* GaCo$_{2}$V [No. 225]: LDA net magnetic moment 0.41 μB per atom [lab value: saturation moment per atom = 0.49 μB]
* Ni$_{3}$Ru [No. 221], at the lattice parameters of RuPd$_{3}$: PBEsol elastic constant C12 35.28 GPa, elastic constant C44 51.68 GPa, largest spin moment on one atom 1.781 μB, Poisson's ratio (Hill average) 0.199, longitudinal speed of sound in a polycrystal 3.711 km/s, transverse speed of sound in a polycrystal 2.274 km/s
* beta-TeO$_{2}$ [No. 61], biaxially strained by -4.5% in the (001) plane: rev-vdW-DF2 mean electron effective mass 0.47 electron masses
* Pd$_{2}$YSb [No. 194]: PET-OMat-S (machine-learned potential) elastic constant C44 36.33 GPa, Poisson's ratio (Hill average) 0.344, longitudinal speed of sound in a polycrystal 4.136 km/s, transverse speed of sound in a polycrystal 2.018 km/s, elastic Debye temperature 246.5 K
* RhBa$_{4}$P [No. 12]: HSE06 (remark: doubtful: it includes the strain energy of another functional's geometry) formation energy -0.62 eV per atom
* C$_{4}$H$_{20}$B$_{4}$Cl$_{2}$N$_{2}$O$_{6}$ [No. 2], uniaxially strained by +1.6% along [010]: HSE06+D3 longest distance from H to its first shell of neighbours 1.088 Å
* Pb5ZnSTe5 [P3m1]: LDA formation energy -0.19 eV per atom
* Ga$_{3}$In$_{3}$P$_{2}$As$_{4}$ [No. 156], biaxially strained by +0.8% in the (11-20) plane: HSE06 calculated band gap 0.72 eV
* Ge2H6O2S [Cmcm], -0.75% uniaxial strain along [010]: rVV10 energy relative to the unstrained cell 0.052 meV/atom, uniaxial stress, positive in tension -0.155 GPa
* C$_{10}$H$_{2}$CuF$_{12}$O$_{4}$ [No. 2], under an applied pressure of 3 GPa: rVV10 volume 10.0 Å³ per atom [lab value: C10H2CuF12O4 (P-1) at ambient pressure: volume = 12.02 Å³/atom (100 K, diffraction)]
* Ti2W5 [Fmmm], -0.75% biaxial strain in the (001) plane: r2SCAN longest distance from Ti to its first shell of neighbours 2.769 Å, strain normal to the (001) plane 0.649 %
* ZnCo$_{2}$RuSc$_{4}$ [No. 166]: PBEsol elastic constant C33 198.9 GPa, elastic constant C44 51.43 GPa, Poisson's ratio (Hill average) 0.318, longitudinal speed of sound in a polycrystal 5.549 km/s, transverse speed of sound in a polycrystal 2.864 km/s, elastic Debye temperature 381.5 K
* FeRb$_{2}$Se$_{2}$ [No. 72]: PBEsol formation energy -0.77 eV per atom
* RhNaCl$_{6}$ [No. 148]: SevenNet-l3i5 (machine-learned potential) volume 26.7 Å³ per atom
* Hg$_{2}$Au$_{4}$Y [No. 139]: r2SCAN density of states within about 0.2 eV of the Fermi level 0.383 states/eV per atom
* HgCd$_{2}$Mg$_{3}$Te$_{6}$ [No. 8], uniaxially strained by +1.5% along [100]: PBEsol volume 34.0 Å³ per atom